Task: estimate the DFT-r2SCAN result for Th7Pt3 in P63mc.
Answer: volume 28.3 Å³/atom

Q: What does rev-vdW-DF2 give for thorium oxysulfide in #129?
A: The volume is 17.7 Å³/atom.
Measurements on it find a volume of 17.62 Å³/atom (100 K, diffraction).